Compound; Space group; Theory; Mn²⁺ photoluminescence (PL) energy [eV]
farringtonite Mg3(PO4)2; P2_1/c; a hybrid's calculation of manganese's light (HSE06 ΔSCF on r2SCAN+U's structure, scaled to measurement); 2.01